Calculations on RuCoNiSi6 (Imm2) with MACE-MPA-0 (machine-learned potential) yield a Voigt–Reuss–Hill shear modulus of 31.42 GPa and a Young's modulus E in the Hill approximation of 88.80 GPa.

Calculations on Sc2Bi2Se3 (scandium bismuth selenide) (R-3m, No. 166) with rev-vdW-DF2 yield a formation enthalpy of -0.56 eV atom⁻¹.

Calculations on wurtzite zinc(II) selenide (P6_3mc, No. 186) (-0.8% uniaxial strain along [0001]) with HSE06@PBE yield a calculated smallest valence-to-conduction band gap at the same k-point of 2.199 eV. As measured, unstrained ZnSe (P63mc) has a band gap of 2.79 eV (single crystal, 295 K, photoconductivity maximum).

With r2SCAN meta-GGA, we obtain for Ge6SSe3Te2 (Cm, No. 8) a lowest ω_opt(Γ) (< 0 if imaginary) of 35.47 cm^-1.

Calculations on K4SnS4 (P-43m) (+0.75% biaxial strain in the (001) plane) with PET-MAD-S 1.6 (machine-learned potential) yield a mean atomic volume of 30.7 Å³ per atom.

With SevenNet-0 (machine-learned potential), we obtain for tetragonal tungsten disilicide (I4/mmm, No. 139) a lowest ω_opt(Γ) (< 0 if imaginary) of 192.4 cm^-1.

Calculations on ZrMo2ReS8 (zirconium molybdenum rhenium sulfide) (P3m1, No. 156) (-2.4% biaxial strain in the (0001) plane) with PBE+D3(BJ) yield a strain component in the direction normal to (0001) of 0.531 %.

Calculations on breathing pyrochlore CuGaCr4S8 with MACE-MPA-0 (machine-learned potential) yield a formation enthalpy of -0.69 eV atom⁻¹.

Calculations on niobium pentafluoride (NbF5) (I4/m, No. 87) with PBE+D3(BJ) (remark: doubtful) yield a conduction-band effective mass of 3.29 m_0.

Calculations on 21R-silicon carbide (R3m, No. 160) (-0.8% biaxial strain in the (0001) plane) with DFT (PBE) yield a mean atomic volume of 10.3 Å³ per atom. In experiments on unstrained SiC (P3m1), the volume is 10.34 Å³/atom (diffraction).

Calculations on TaNbB2 (tantalum niobium boride) (R-3m, No. 166) with WC yield a DOS within ~0.2 eV of E_F of 0.200 states/eV per atom and an average electron speed at the Fermi level of 5.969 10⁵ m/s.

With RPBE, we obtain for Sn2GeSiO8 (C2, No. 5) a mean atomic volume of 17.2 Å³ per atom.